DFT results

Formula & Space group & Case & Theory & Remark & Result & expt. \\
\hline
rhombohedral Cd₇STe₆ & #160 & Al substitutional on Cd (site 5 of 7), substituted fraction x = 1/21 & hybrid DFT (HSE06) & - & calculated largest energy gap near the Fermi level 1.024 eV; calculated HOMO-LUMO energy gap ΔE_HL 0.000 eV & - \\
rhombohedral Al₆N₅As & #146 & - & DD-PBE0 & - & calculated largest energy gap near the Fermi level 3.432 eV; calculated HOMO-LUMO energy gap ΔE_HL 3.432 eV & - \\
MgZn3O4 & Pmc21 & N substituting for O (site 3 of 4), 1 in 16 & DFT (r2SCAN) & - & calculated largest energy gap near the Fermi level 0.816 eV; calculated HOMO-LUMO energy gap ΔE_HL 0.329 eV & Mg0.25Zn0.75O (alloy, wurtzite, P63mc): band gap 3.8 eV (film, 300 K, optical absorption) \\
triclinic Rb₃RhF₆ & #2 & neutral F vacancy (site 1 of 3), 30-atom host supercell & DD-RSH-CAM & - & calculated largest energy gap near the Fermi level 7.617 eV; calculated HOMO-LUMO energy gap ΔE_HL 7.617 eV; total magnetization of the cell 1 μ_B; maximum site-projected spin moment 0.718 μ_B & - \\
Ge3SiC4 & P-6m2 & neutral Ge vacancy (site 2 of 2), 32-atom cell & HSE06+D3(BJ) & doubtful: the moment doesn't fit the electron count, so bands are partly filled on this k-mesh & calculated largest energy gap near the Fermi level 0.561 eV; calculated HOMO-LUMO energy gap ΔE_HL 0.000 eV; total magnetization of the cell 1.5 μ_B; maximum site-projected spin moment 0.382 μ_B & - \\
stillwellite-type strontium borophosphate & - & neutral O vacancy (next to 1 B and 1 P), 24-atom host supercell & hybrid DFT (HSE06) & - & calculated largest energy gap near the Fermi level 6.544 eV; calculated HOMO-LUMO energy gap ΔE_HL 6.544 eV & - \\
orthorhombic silver tetrathioarsenate (Ag₃AsS₄) & #31 & - & r²SCAN+D3(BJ)-ATM & doubtful & calculated largest energy gap near the Fermi level 0.990 eV & - \\
trigonal NaSrCuF₆ & #149 & neutral Ar in an interstitial position, 27-atom host supercell & HISS & - & calculated largest energy gap near the Fermi level 4.725 eV; calculated HOMO-LUMO energy gap ΔE_HL 4.233 eV; total magnetization of the cell 6 μ_B; maximum site-projected spin moment 1.355 μ_B & - \\